NaIn(TeO3)2 (Pbca): calculated and measured properties

Volume. Calculations give 15.12 Å³/atom with r²SCAN, 14.83 Å³/atom with r2SCAN+D3, 15.97 Å³/atom with BEEF-vdW, 15.19 Å³/atom with PBE0, 15.22 Å³/atom with optB88-vdW, 14.83 Å³/atom with GGA-PBEsol, 14.13 Å³/atom with DFT-LDA, 15.87 Å³/atom with B3LYP, 15.09 Å³/atom with PBE+D3, 14.84 Å³/atom with vdW-DF-cx, 16.69 Å³/atom with RPBE, 15.21 Å³/atom with HSE, 14.9 Å³/atom with r2SCAN+D4 and 15.76 Å³/atom with GGA-PBE. Measurements give 14.96 Å³/atom (298 K, diffraction).